First-principles data

## hexagonal Zr₅ZnPb₃ in P6₃/mcm, hexagonal
PET-MAD-S 1.6 (machine-learned potential) results
volume: 22.1 Å³/atom

## HoIn3 in Pm-3m
DFT (r2SCAN) results
volume: 24.4 Å³/atom
measured: volume = 23.91 Å³/atom (diffraction)

## hexagonal La₂AuZnSi₂ in P6̄m2, hexagonal
DFT (r2SCAN) results
volume: 23.2 Å³/atom

## Ta2RuCo2Ni3 in Amm2
DFT (r2SCAN) results
volume: 12.5 Å³/atom

## trigonal Rh₇Pt₂ in P3̄1m, trigonal
MACE-MPA-0 (machine-learned potential) results
volume: 14.4 Å³/atom

## cubic Rb₂LiHgF₆ in Fm3̄m, cubic
r2SCAN-L results
volume: 15.1 Å³/atom

## trigonal MgSc₂SnO₆ in P3̄m1, trigonal
r2SCAN+D3(BJ)-ATM results
volume: 12.2 Å³/atom

## monoclinic Ag₃Al in C2/c, monoclinic
MACE-MPA-0 (machine-learned potential) results
volume: 17.3 Å³/atom